Experiment gives RbBSe3 (P21/c) a volume of 26.77 Å³/atom (diffraction). Within r2SCAN, RbBSe3 [P21/c] is found to have a mean atomic volume of 28 Å^3/atom.

In experiments on Zn3In2S6 (P3m1), the volume is 22.29 Å³/atom (diffraction). Within r2SCAN+rVV10, Zn3In2S6 [P3m1] is found to have a mean atomic volume of 21 Å^3/atom.

12R-Ba4ZrRu3O12 was studied in r2SCAN, where its mean atomic volume equals 14 Å^3/atom.

W3B [Cmcm] was studied in r2SCAN, where its mean atomic volume equals 13 Å^3/atom.

SmFe4Al8 [I4/mmm] was studied in r2SCAN, where its mean atomic volume equals 15 Å^3/atom.

Sr2Pd3Sn5 [Ibam] was studied in r2SCAN, where its mean atomic volume equals 24 Å^3/atom.

In experiments on ThMn2Si2 (I4/mmm), the volume is 16.97 Å³/atom (diffraction). Within r2SCAN, ThMn2Si2 [I4/mmm] is found to have a mean atomic volume of 18 Å^3/atom.

In the lab, CsGaSe3 (P21/c) shows a volume of 32.34 Å³/atom (diffraction). Within r2SCAN+rVV10, CsGaSe3 [P21/c] is found to have a mean atomic volume of 32 Å^3/atom.

MgZn2(AsO4)2 [P21/c] was studied in HSE06, where its mean atomic volume equals 13 Å^3/atom.

Zn3Mn9O16 [P-4m2] was studied in r2SCAN+rVV10, where its mean atomic volume equals 11 Å^3/atom.

ordered Ba0.5Sr0.5Sm2O4 [Pmc21] was studied in r2SCAN+rVV10, where its mean atomic volume equals 16 Å^3/atom.

Within r2SCAN+rVV10, Ga2BiP [I-42d] is found to have a mean atomic volume of 25 Å^3/atom.

Measurements on HgAl2S4 (I-4) find a volume of 22.07 Å³/atom (diffraction). defect chalcopyrite HgAl2S4 was studied in r2SCAN, where its mean atomic volume equals 23 Å^3/atom.

Ba2BiIrO6 [R-3] was studied in r2SCAN, where its mean atomic volume equals 15 Å^3/atom.

Li2Cu7Ga3 [I4/mmm] was studied in r2SCAN, where its mean atomic volume equals 12 Å^3/atom.

Within HSE06, Ge2Te3 [C2/c] is found to have a mean atomic volume of 37 Å^3/atom.

Within r2SCAN, Li2Ca3N6 [P63/mcm] is found to have a mean atomic volume of 12 Å^3/atom.

ordered Ba0.5Sr0.5V2N4 [P-31m] was studied in r2SCAN, where its mean atomic volume equals 15 Å^3/atom.

As measured, CaAu2O4 (I41/a) has a volume of 12.86 Å³/atom (diffraction). CaAu2O4 [I41/a] was studied in r2SCAN, where its mean atomic volume equals 13 Å^3/atom.

Within r2SCAN, ZrTa2Al4 [I4/mmm] is found to have a mean atomic volume of 17 Å^3/atom.

Within r2SCANh, PbZrO4 [I41/a] is found to have a mean atomic volume of 12 Å^3/atom.

MnIBr3 [P2/c] was studied in r2SCAN+U+rVV10, where its mean atomic volume equals 38 Å^3/atom.

Within r2SCAN+rVV10, PbSe3 [P21/m] is found to have a mean atomic volume of 30 Å^3/atom.

Measurements on LiH2PO4 (Pna21) find a volume of 10.29 Å³/atom (diffraction). Within r2SCAN+rVV10, LiH2PO4 [Pna21] is found to have a mean atomic volume of 10 Å^3/atom.

When WIr3 (P63/mmc) is measured, the volume is 14.35 Å³/atom (diffraction). Within r2SCAN, D019 WIr3 is found to have a mean atomic volume of 14 Å^3/atom.

Na2MnO3 [C2/m] was studied in r2SCAN+rVV10, where its mean atomic volume equals 10 Å^3/atom.

Tm2Co3Ga9 [Cmcm] was studied in r2SCAN, where its mean atomic volume equals 15 Å^3/atom.

Within r2SCAN, Pd6Ag3Te [P2/m] is found to have a mean atomic volume of 16 Å^3/atom.

Within HSE06, half-Heusler TiPdSn is found to have a mean atomic volume of 19 Å^3/atom.

AgScS2 [R3m] was studied in r2SCANh, where its mean atomic volume equals 21 Å^3/atom.

Within r2SCAN, Mo3N2 [C2/m] is found to have a mean atomic volume of 11 Å^3/atom.

Within r2SCAN, Ba4Bi2O [I4mm] is found to have a mean atomic volume of 38 Å^3/atom.